1. Hg5MgSeTe5 (space group P3m1): DFT (PBEsol) V/N 33.4 Å³ per atom
2. Tl2MnF6 (space group P-3m1): TM net magnetization 0.33 μ_B/atom
3. Sc4HfCd5 (space group P4/mmm): MACE-MPA-0 (machine-learned potential) elastic constant C44 61.60 GPa, VRH Poisson's ratio 0.307, speed of sound (longitudinal, polycrystalline) 4.046 km s⁻¹, polycrystalline transverse sound velocity 2.135 km s⁻¹, θD from elastic constants 253.3 K
4. Fe3Mn8Nb (space group P3m1): SevenNet-l3i5 (machine-learned potential) bulk modulus 239 GPa
5. SeO2 (space group Pmc21): HSE06+D3 length of lattice vector a 5.071 Å, cell length b 4.503 Å, c lattice constant 7.806 Å, density ρ 4.135 g cm⁻³, average nearest-neighbour interatomic distance 1.676 Å, shortest center-to-vertex distance in the O coordination polyhedron 1.617 Å [expt.: SeO2 (downeyite, P42/mbc): density 4.15 g/cm³]
6. Li2C2N2TeSe (space group P3m1): DFT (PBEsol) V/N 25.8 Å³ per atom
7. Cu2Co (space group P-3m1), -3% biaxial strain parallel to (0001): r2SCAN meta-GGA density of states within about 0.2 eV of the Fermi energy 0.502 states/eV per atom, average Fermi velocity 5.759 10⁵ m/s, spin polarization P close to the Fermi level -48.22 %, largest on-site spin moment 1.915 Bohr magnetons
8. L12 Pd3Fe, ferromagnetic order: DFT-LDA density of states within about 0.4 eV of the Fermi energy 1.129 states/eV per atom, spin polarization P close to the Fermi level -51.51 %, largest on-site spin moment 3.235 Bohr magnetons [expt.: Pd3Fe (Cu3Au type, Pm-3m): ordered moment 3.1 μB (for Fe, atomically ordered, neutron diffraction)]
9. Ca2BiTaO6 (space group C2/m): PBE0@PBE calculated energy band gap 4.24 eV
10. elemental bismuth (Bi) (space group Pnma): DFT (PBEsol) optical reflectance for 589 nm light 95.64 %, RI at 589 nm 0.330, 589 nm extinction coefficient 5.334, RI at 193 nm 0.940, 193 nm extinction coefficient 2.094 [expt.: Bi (R-3m): refractive index 1.9 (at 589.3 nm, polarization of reflected light)]
11. Co4NbGe6 (space group I-42m): PET-OMat-S (machine-learned potential) elastic constant C44 24.44 GPa, VRH Poisson's ratio 0.353, speed of sound (longitudinal, polycrystalline) 5.087 km s⁻¹, polycrystalline transverse sound velocity 2.425 km s⁻¹, θD from elastic constants 330.3 K
12. GaMo3C2 (space group P63/mmc): PET-OMat-S (machine-learned potential) (remark: without LO-TO splitting) top zone-centre optical mode 603 cm⁻¹
13. HfMnSb (space group P4/nmm): DFT-LDA (remark: doubtful: it includes the strain energy of another functional's geometry) formation energy from the elements -0.33 eV atom⁻¹
14. C26H12S8 (space group P-1), external pressure of 2 GPa: HSE06+D3(BJ) (remark: doubtful) hole eff. mass (directional harmonic avg.) 0.813 m₀
15. Al2Ir (space group Fm-3m): DFT-LDA elastic constant C44 44.83 GPa, VRH Poisson's ratio 0.368, speed of sound (longitudinal, polycrystalline) 5.023 km s⁻¹, polycrystalline transverse sound velocity 2.292 km s⁻¹, θD from elastic constants 303.1 K
16. Mn4V2GeSi (space group I4mm): r²SCAN+rVV10 (remark: doubtful) calculated energy band gap 0.00 eV
17. Hf2N2Se (space group P63/mmc), +0.8% biaxial strain in the (0001) plane: r2SCAN meta-GGA length of lattice vector a 3.636 Å, c lattice constant 13.08 Å, density ρ 10.29 g cm⁻³, average nearest-neighbour interatomic distance 2.290 Å, shortest center-to-vertex distance in the Hf coordination polyhedron 2.139 Å, maximum distance from Hf to its first-shell neighbors 2.142 Å
18. InBr3, sheet: DFT-LDA ionization potential (IP) 7.43 eV
19. α-cristobalite germanium(IV) oxide (space group P41212), +2% uniaxial deformation along [100]: HSE06 hybrid DFT V/N 15.9 Å³ per atom [expt.: unstrained GeO2 (P42/mnm): volume 9.21 Å³/atom (diffraction)]
20. Ca2KCsAs2 (space group P4mm): TPSS photon energy at which the absorption coefficient reaches 10 μm⁻¹ 2.264 eV, optical reflectance for 589 nm light 28.39 %, RI at 589 nm 3.253, 589 nm extinction coefficient 0.285, RI at 193 nm 1.137, 193 nm extinction coefficient 1.179
21. Sr2PdAg (space group P4/mmm): DFT (PBEsol) formation energy from the elements -0.36 eV atom⁻¹
22. AgZnTaO4 (space group I-4): MS-B86bl electron effective mass 0.53 m₀
23. HgB2C8N8 (space group P-3m1): PET-MAD-S 1.6+D3(BJ) (machine-learned potential) formation energy from the elements 0.31 eV atom⁻¹
24. Y2S2Se (space group C2/m): MACE-MPA-0+D3(BJ) (machine-learned potential) V/N 26.1 Å³ per atom
25. Ni4PtCo4 (space group I4/mmm), +2.4% uniaxial deformation along [100]: rMS-RPBEl net magnetization 1.15 μ_B/atom
26. PbH2S2 (space group P-3m1): HSE06 hybrid DFT calculated smallest valence-to-conduction band gap at the same k-point 3.319 eV
27. Al3AgHg4 (space group P4/mmm): DFT (PBEsol) density of states within about 0.2 eV of the Fermi energy 0.361 states/eV per atom
28. MnRb2CsO4 (space group I-42m), external pressure of 1.5 GPa: HSE06 hybrid DFT largest on-site spin moment 1.649 Bohr magnetons
29. Al5Cu2 (space group R-3m): r2SCAN meta-GGA length of lattice vector a 2.777 Å, c lattice constant 45.41 Å, density ρ 4.303 g cm⁻³, average nearest-neighbour interatomic distance 2.639 Å, shortest center-to-vertex distance in the Cu coordination polyhedron 2.581 Å, maximum distance from Cu to its first-shell neighbors 2.777 Å
30. SiO2 (space group Cc), -0.75% biaxial strain in the (001) plane: r²SCAN0 calculated smallest valence-to-conduction band gap at the same k-point 8.540 eV [expt.: unstrained SiO2 (P42/mnm): optical gap 8.75 eV (single crystal, 290 K, optical absorption threshold)]
31. Rh2Pt3Cu2 (space group R3m), at 4 GPa: rMS-RPBEl density of states within about 0.2 eV of the Fermi energy 1.200 states/eV per atom
32. C5H3I2N (space group Fmm2), external pressure of 2 GPa: DFT-LDA calculated energy band gap 2.43 eV